Calculations on triclinic C8H12O5 [P-1, no. 2] with r2SCAN+rVV10 yield an E_form of -0.4 eV per atom.
With r2SCAN+rVV10, we obtain for orthorhombic Ag3IrCl8 [C222, no. 21] an E_form of -0.7 eV per atom.
With r2SCAN, we obtain for orthorhombic CaLaMg4 [Imm2, no. 44] an E_form of 0.0 eV per atom.
With r2SCAN, we obtain for hexagonal CrP (chromium phosphide) [P-6m2, no. 187] an E_form of -0.4 eV per atom. Experimentally, CrP (Pnma) has a formation enthalpy of -124 kJ/mol (give or take 0.044, at 298 K, by chemical transport).
Calculations on monoclinic Sc4AsP2Se [P2/m, no. 10] with r2SCAN yield an E_form of -1.8 eV per atom.
With r2SCAN, we obtain for monoclinic Fe2Co3Ir4 [C2/m, no. 12] an E_form of 0.0 eV per atom.
Calculations on rhombohedral BaCo2(PO4)2 [R-3, no. 148] with r2SCAN+U yield an E_form of -2.5 eV per atom.
Calculations on orthorhombic Ag6AuZn [Amm2, no. 38] with r2SCAN yield an E_form of 0.0 eV per atom.
Calculations on hexagonal Ti2Co3Ge [P63/mmc, no. 194] with r2SCAN yield an E_form of -0.3 eV per atom.
With r2SCAN+U, we obtain for Sr2Ca2Mn3TiO12 [Pm] an E_form of -2.7 eV per atom.
With r2SCAN+rVV10, we obtain for monoclinic C4H8N4 [P21/c, no. 14] an E_form of -0.1 eV per atom.
With r2SCAN+rVV10, we obtain for orthorhombic LiBaLaSe3 [Cmcm, no. 63] an E_form of -2.1 eV per atom.
With r2SCAN, we obtain for tetragonal Ba2Ir3PtSb4 [P-4m2, no. 115] an E_form of -0.7 eV per atom.
Calculations on tetragonal Mn3In4Cl10 [I4/mmm, no. 139] with r2SCAN+U+rVV10 yield an E_form of -1.3 eV per atom.
Calculations on trigonal CsLiPdF6 [P312, no. 149] with r2SCAN yield an E_form of -2.3 eV per atom.
Calculations on NiSc2B4O10 [P21/c] with r2SCAN+U yield an E_form of -2.9 eV per atom.
Calculations on β-erbium dihydride [Fm-3m, no. 225] with r2SCAN yield an E_form of -0.8 eV per atom. Measurements on it find a formation enthalpy of -220.1 kJ/mol.
With r2SCAN, we obtain for Ca12Ni6In [Im-3] an E_form of -0.1 eV per atom.
Calculations on tetragonal ordered Cu3In0.2Al0.8 [P4/mmm, no. 123] with r2SCAN yield an E_form of -0.1 eV per atom.
With r2SCAN, we obtain for hexagonal Zr5Ge3 [P63/mcm, no. 193] an E_form of -0.9 eV per atom.
With r2SCAN+U, we obtain for trigonal Rb3CeV2O8 [P-3m1, no. 164] an E_form of -2.7 eV per atom.
With r2SCAN, we obtain for monoclinic AcTiO2N [P21, no. 4] an E_form of -3.0 eV per atom.
With r2SCAN, we obtain for monoclinic Y4AgSeS2 [P2/m, no. 10] an E_form of -1.7 eV per atom.
Calculations on tetragonal Cs2SrSnBr6 [P4/mmm, no. 123] with r2SCAN+rVV10 yield an E_form of -1.8 eV per atom.
With r2SCAN, we obtain for Rb6PbF12 [R-3] an E_form of -2.4 eV per atom.
Calculations on orthorhombic NbO(AsO4) [Pna21, no. 33] with r2SCAN yield an E_form of -2.1 eV per atom.
Calculations on monoclinic K2CeSc2Se6 [C2/m, no. 12] with r2SCAN+rVV10 yield an E_form of -1.9 eV per atom.
With r2SCAN, we obtain for hexagonal NbCoRu [P63/mmc, no. 194] an E_form of -0.2 eV per atom.
Calculations on orthorhombic Y2CoIr2 [Immm, no. 71] with r2SCAN yield an E_form of -0.7 eV per atom.
With r2SCAN+rVV10, we obtain for monoclinic CsAgScCl6 [C2, no. 5] an E_form of -1.8 eV per atom.
Calculations on tetragonal Y2CuZn [P4/mmm, no. 123] with r2SCAN yield an E_form of -0.3 eV per atom.
Calculations on YNi5Al [Pnma] with r2SCAN yield an E_form of -0.4 eV per atom.